We ran hybrid DFT (HSE06) on hafnium nitride (Hf$_5$N$_4$) [No. 166] and found that its calculated band-gap energy is 0.00 eV. We ran hybrid DFT (HSE06) on As$_8$Te$_9$ [No. 166] and found that its calculated band-gap energy is 0.00 eV. When TcPt3 [I4/mmm] is calculated with DFT (r2SCAN), the calculated band-gap energy is 0.00 eV. We ran hybrid DFT (HSE06) on Ba5Ge2Br2 [Cmce] and found that its calculated band-gap energy is 0.46 eV. We ran DFT (r2SCAN) on Ag$_2$AuZn$_2$ intermetallic [No. 71] and found that its calculated band-gap energy is 0.00 eV. When magnesium platinum silicide (Mg$_2$Pt$_3$Si) [No. 166] is calculated with hybrid DFT (HSE06), the calculated band-gap energy is 0.00 eV. When Ca$_2$Pt$_3$Au$_4$ intermetallic [No. 69] is calculated with hybrid DFT (HSE06), the calculated band-gap energy is 0.00 eV. We ran hybrid DFT (HSE06) on Cs$_3$VO$_2$S$_2$ [No. 44] and found that its calculated band-gap energy is 3.46 eV. We ran hybrid DFT (HSE06) on TaCu$_3$Po$_4$ [No. 215] and found that its calculated band-gap energy is 1.35 eV. When In$_6$GaBi$_4$ intermetallic [No. 187] is calculated with r²SCAN+rVV10, the calculated band-gap energy is 0.00 eV. We ran r²SCAN+U on cubic Cu$_2$O(SeO$_3$) and found that its calculated band-gap energy is 2.11 eV. Experiment gives it an optical gap of 2.5 eV (roughly, the onset of charge-transfer excitations, at 15 K, by spectroscopic ellipsometry, on a single crystal). When C4H3N5O3 [P21/c] is calculated with r²SCAN+rVV10, the calculated band-gap energy is 1.69 eV.